Calculated properties

alpha-LiAlO₂ in R-3m, #166 | r2SCAN | modulus of elasticity in shear: 115 GPa | E: 278 GPa
Y₂Cu₂O₅ in Pna2₁, #33 | HSE06 | enthalpy of formation: -2.4 eV per atom [experimental value: formation enthalpy -2.545 eV/atom (powder, 298.15 K)]